Crystal; Symmetry; Case; Method; Remark; Calculated min. direct gap [eV]; observed
Cs3CuRb2Sb2; R-3m; (10-10)-oriented surface, slab thickness = 9.0 Å; HSE06; doubtful: the gap is so narrow that the bands may be crossed or inverted; 0.199; -
zinc molybdate; P2_1/c; (010)-oriented surface, slab thickness = 10.2 Å; HSE06; -; 5.400; bulk ZnMoO4 (P2/c): band gap 3.17 eV (powder, diffuse reflectance)
AgBiP2Se6; R-3; two-dimensional (2D) nanosheet, thickness 1 layer; LDA; -; 1.488; AgBiP2Se6 (R-3): smallest direct gap 1.67 eV (at 20 K, by thermoreflectance, on a thin flake)
AlBIn2Sb4; Cm; (010)-oriented surface, slab thickness = 10.7 Å; HSE06; -; 0.905; -